{"formula": "Hf3Si3N8", "sg": "Pm", "xc": "HSE", "calculated bandgap energy [eV]": 3.29}
{"formula": "SiGe", "sg": "P-3m1", "expt.": "Si0.5Ge0.5 (alloy, amorphous): optical gap = 1.45 eV (film, hydrogenated a-Si,Ge:H, about 50 at.% Ge, glow discharge, Tauc plot)", "xc": "B3LYP", "calculated bandgap energy [eV]": 1.78}
{"formula": "LiNbO3-type zinc metagermanate", "case": "(0001) plane strained biaxially by +1%", "xc": "HSE06@PBE", "calculated bandgap energy [eV]": 3.37}
{"formula": "Hf3Zr", "sg": "Pmm2", "xc": "r²SCAN", "calculated bandgap energy [eV]": 0.00}
{"formula": "ZnAg3", "sg": "Cmmm", "xc": "RPBE+SOC", "calculated bandgap energy [eV]": 0.00}
{"formula": "MgZnO2", "sg": "Pmn21", "expt.": "Mg0.5Zn0.5O (alloy): band gap = 4.5 eV (film)", "xc": "PBE+D3(BJ)", "calculated bandgap energy [eV]": 1.91}
{"formula": "HfTiS4", "sg": "P-3m1", "case": "(0001) plane strained biaxially by +2%", "xc": "GW (G0W0 from PBE)", "calculated bandgap energy [eV]": 1.30}
{"formula": "carbon (C)", "sg": "Fd-3m", "expt.": "band gap = 5.3 eV (diamond, 0 K)", "xc": "HSE", "calculated bandgap energy [eV]": 5.36}
{"formula": "iron platinum (FePt)", "sg": "R-3m", "case": "nonmagnetic calculation", "expt.": "FePt (P4/mmm): band gap = 0 eV (metallic, no gap)", "xc": "GGA-PBEsol", "calculated bandgap energy [eV]": 0.00}
{"formula": "KInClBr", "sg": "P4mm", "xc": "HSE06@PBE", "calculated bandgap energy [eV]": 3.29}
{"formula": "GeSc2SeTe3", "case": "isolated sheet, in-plane ε_xx = ε_yy = -0.5%", "xc": "GGA-PBE", "remark": "doubtful: the gap is so narrow that the bands may be crossed or inverted", "calculated bandgap energy [eV]": 0.02}
{"formula": "Ga3Se2S", "sg": "Cm", "xc": "PBEsol+D3(BJ)", "calculated bandgap energy [eV]": 0.95}
{"formula": "4H-tin disulfide", "sg": "P63mc", "expt.": "band gap = 2.22 eV (4-layer polytype, optical absorption)", "xc": "HSE06@PBE", "calculated bandgap energy [eV]": 1.88}
{"formula": "Ga4P3N", "sg": "Cm", "case": "(010) plane strained biaxially by +1.2%", "xc": "PBEsol+D3(BJ)", "calculated bandgap energy [eV]": 0.00}
{"formula": "monoclinic zirconia", "case": "(001) plane strained biaxially by -2%", "expt.": "unstrained ZrO2 (P21/c): band gap = 5.5 eV", "xc": "BLYP", "calculated bandgap energy [eV]": 3.84}
{"formula": "Zr2CB", "sg": "P4/mmm", "xc": "LDA", "calculated bandgap energy [eV]": 0.00}